According to DFT (r2SCAN), wolframite indium orthotantalate (P2/c) (remark: without LO-TO splitting) has a maximum zone-center phonon frequency (no LO-TO splitting) of 817 cm⁻¹. As measured, it has a highest zone-centre phonon of 829 cm⁻¹ (powder, Raman scattering).
At the DFT (r2SCAN) level, Ti2MoC3 (Pnma) shows an E_form of -0.68 eV atom⁻¹.
At the r²SCAN+rVV10 level, YSb3S6 (P21/m) shows a volumetric mass density of 4.40 g/cc, a ΔE vs. competing phases of 4 meV atom⁻¹ and a cohesive energy per atom of 3.94 eV atom⁻¹.
According to hybrid DFT (HSE06), Ba4Ta2O9 (P63/m) has a calculated direct band gap of 5.67 eV, a volumetric mass density of 6.60 g/cc and a ΔE vs. competing phases of -32 meV atom⁻¹.
At the a learned potential, on slabs that it relaxed and DFT didn't level, EuGd2BeO5 (P21/c) shows an average surface energy of the equilibrium crystal shape from slabs relaxed with a machine-learned potential rather than DFT of 1.37 J m⁻², a Wulff area fraction of the main facet family from slabs relaxed with a machine-learning potential but not with DFT of 21 %, a Wulff shape flatness (MLIP-relaxed slabs, no DFT relaxation) of 1.14, an equilibrium morphology elongation (slabs optimised with an ML potential, not with DFT) of 1.016 and an ECS sphericity from MLFF-relaxed slabs without DFT relaxation of 0.94.
According to DFT (r2SCAN), Y5Ga2Bi2 (Cmce) has an E_form of -0.90 eV atom⁻¹.
At the DFT (r2SCAN) level, the PbZr2TiO8 (11-1) surface (P2) (remark: with the H2O split) shows a H2O adsorption energy (ΔE_ads) at a cationic metal or metalloid center of -1.68 eV and an E_ads(H2O) − E_ads(NH3) on a metal or metalloid ion of -0.19 eV.
At the DFT (r2SCAN) level, the (11-20) surface of Hf2CoAl3 (P63/mmc) shows a γ_surf of 1.99 J m⁻².
At the hybrid DFT (HSE06) level, ordered Cd0.5Zn0.5Se (P-4m2) shows a calculated direct band gap of 1.84 eV and a calculated band-gap energy (incl. SOC) of 1.71 eV. As measured, Cd0.5Zn0.5Se (alloy, F-43m) has a band gap of 2.1 eV (experimental value quoted from Adachi's 2009 compilation).
According to r²SCAN+rVV10, YCoAl2 (Cmcm) has a magnetic moment of 0.00 μB per atom.
At the r²SCAN, against HSE06's band edges level, the Ag interstitial (Ag_i) in bixbyite diindium trioxide shows an energy separation between the deepest defect level and the nearest band edge of 0.85 eV.
At the DFT-PBEsol level, Pt2HfSi (Cmcm) shows a K0 of 226 GPa.
According to hybrid DFT (HSE06), La4Ti3O8S4 (C2) has a calculated direct band gap of 2.31 eV, a volumetric mass density of 5.21 g/cc and a ΔE vs. competing phases of 8 meV atom⁻¹.
According to DFT (r2SCAN), WN2 (tungsten dinitride) (P6422) has an average volume per atom of 20.7 Å³/atom. As measured, WN2 (R-3m) has a volume of 13.18 Å³/atom (diffraction).
At the DFT (r2SCAN) level, the ordered CuInSe0.5S1.5 (20-1) surface (C2) shows a γ_surf of 0.51 J m⁻².
At the r²SCAN+rVV10 level, the CsI7 (111) surface (Cmcm) (remark: perhaps lowered by a distortion) shows a γ_surf of 0.13 J m⁻².